DFT results

Compound & Symmetry & Case & Method & Remark & Result & measured \\
\hline
iron nickel iodide FeNiI4 & P2_1/m, #11 & - & r²SCAN & doubtful: the run may have ended in a false, metastable or unconverged electronic or spin state & largest spin moment on one atom 3.528 μB & - \\
Ag-Al compound AgAl3 & P-6m2, #187 & (11-20) slab, t_film = 10.1 Å & GGA-PBEsol & - & mean distance to the nearest neighbour 2.728 Å; distance between the film's outermost nuclei 8.501 Å; shortest distance between two atoms 2.692 Å & - \\
Cu2MnSiS4 & Pmn2_1, #31 & - & LDA & - & largest spin moment on one atom 4.268 μB & ordered moment = 4.1 μB (for Mn, give or take 0.1, at 2 K, by neutron diffraction, on a powder) \\
LiSbSe2 & - & two-dimensional crystal & PBE0@PBE & - & theoretical widest gap near the Fermi level 0.559 eV; theoretical gap between filled and empty levels 0.559 eV & - \\
HfNbAl6 & C2/m & - & GGA-PBE & - & lattice constant a 9.607 Å; lattice constant b 3.892 Å; lattice constant c 7.806 Å & - \\
Bi2TaNbSe8 & - & sheet & LDA & - & formation energy -0.4 eV per atom & - \\
galena (PbS) & Fm-3m, #225 & (110) slab, t_film = 6.3 Å & r²SCAN & - & work function 4.3 eV & PbS (Fm-3m): work function = 4.8 eV \\
Al3PAs2 & P3m1, #156 & neutral phosphorus vacancy defect (Vac_P), in-plane biaxial strain of +1.2%, (0001) orientation (pseudocubic {111}), 24-atom simulation cell & PBE+D3 & doubtful: the moment doesn't fit the electron count, so bands are partly filled on this k-mesh & net spin moment of the cell 0.777 μB; largest spin moment on one atom 0.152 μB & - \\
bismuth antimonide BiSb & R3m, #160 & (11-20) slab, t_film = 6.6 Å & GGA-PBEsol & - & electron affinity 4.1 eV & - \\
InGaAl2P4 & Cm & (010) surface, 5.9 Å film & r²SCAN & doubtful: it includes the strain energy of another functional's geometry & surface energy 1.0 J/m² & - \\
Ag2S & Cmcm & (010) surface, 13.9 Å film & vdW-DF-cx & - & theoretical smallest direct gap 1.303 eV & bulk Ag2S (monoclinic phase I (distorted anti-PbCl2 type), P21/c): band gap = 0.9 eV (synchrotron IR transmission) \\
Al2InGaAs2Sb2 & Pmm2, #25 & - & PBE+D3(BJ) & doubtful: it includes the strain energy of another functional's geometry & energy of mixing from In3GaAs2Sb2 and Al3GaAs2Sb2 in the Pmm2 structure 5.009 meV/atom & - \\